DFT results

formula & space group & system & method & remark & result & observed \\
\hline
elemental lead (Pb) & Fm3̄m, no. 225 & - & GGA-PBEsol & - & lattice constant a 4.935 Å; ρ_calc 11.45 g/cc; average nearest-neighbor distance 3.490 Å; min. NN distance for Pb 3.490 Å & a = 4.95 Å (fcc (A1), 293 K, 99.99% purity, X-ray diffraction), density 11.37 g/cm³ (cubic) \\
AlBAs₂ & P4̄m2, no. 115 & - & PET-OMat-S+D3(BJ) (machine-learned potential) & - & lattice thermal conductivity at 300 K, averaged over x, y and z 78.12 W m-1 K-1; κ_L (⊥ c, 300 K) 81.81 W m-1 K-1; lattice thermal conductivity κ_L along c at 300 K 70.75 W m-1 K-1; isotopically pure lattice thermal conductivity κ_pure at 300 K, averaged over x, y and z 79.09 W m-1 K-1 & - \\
face-centered cubic gold & - & - & PBE+D3 & - & calculated bandgap energy 0.0 eV & band gap 0 eV (a metal, no gap) \\
WMoCSi & P3m1, no. 156 & - & AM05 & - & cell volume per atom 12 Å³/atom & - \\
Ti2AlN & P63/mmc & at 15 GPa & PW91 & - & cell volume per atom 12 Å³/atom & - \\
anatase TiO2 & I41/amd & - & GGA-PBEsol & - & average electron effective mass 0.56 mₑ & electron mass 1 m_e (anatase, smallest effective mass, slightly oxygen-deficient) \\
InGaN₂ & P3m1, no. 156 & - & GGA-PBEsol & - & calculated E_g (direct) 0.303 eV & In0.5Ga0.5N (alloy, wurtzite, P63mc): band gap 1.75 eV (film, 295 K, optical absorption) \\
Li4SeS & R-3m & 2 + 2 superlattice & GGA-PBEsol & - & lattice thermal conductivity at 300 K, averaged over x, y and z 6.850 W m-1 K-1; κ_L (⊥ c, 300 K) 8.169 W m-1 K-1; lattice thermal conductivity κ_L along c at 300 K 4.213 W m-1 K-1; isotopically pure lattice thermal conductivity κ_pure at 300 K, averaged over x, y and z 7.190 W m-1 K-1 & - \\
face-centered cubic iridium & - & under biaxial strain of -1.5% in the (001) plane & DFT-LDA & - & resistivity–mean free path product in the basal plane 3.688 10⁻¹⁶ Ω m²; bulk resistivity × MFP, c direction 3.398 10⁻¹⁶ Ω m²; strain-induced change in total energy 14.47 meV/atom; ⟨σ_∥⟩ (tension positive) -11.37 GPa & - \\
rock-salt LaS & Fm-3m & - & GGA-PBEsol & without LO-TO splitting & maximum zone-center phonon frequency (no LO-TO splitting) 268 cm^-1 & - \\
SnSi₃O₈ & Immm, no. 71 & - & PET-OMAD-S (machine-learned potential) & - & Debye temperature (elastic) 856.9 K & - \\
rutile SnO2 & P42/mnm & - & GGA-PBEsol & - & isotropic shear modulus μ (Hill approximation) 87.13 GPa; Hill Young's modulus E_H 226.8 GPa; C11 228.0 GPa; C12 161.5 GPa; C13 142.6 GPa; C33 402.0 GPa & shear modulus 101.7 GPa, Young's modulus 263 GPa (298 K), C11 261.7 GPa (single crystal), C12 177.2 GPa (single crystal), C13 155.5 GPa (cassiterite (rutile structure), 298 K), C33 449.6 GPa (single crystal) \\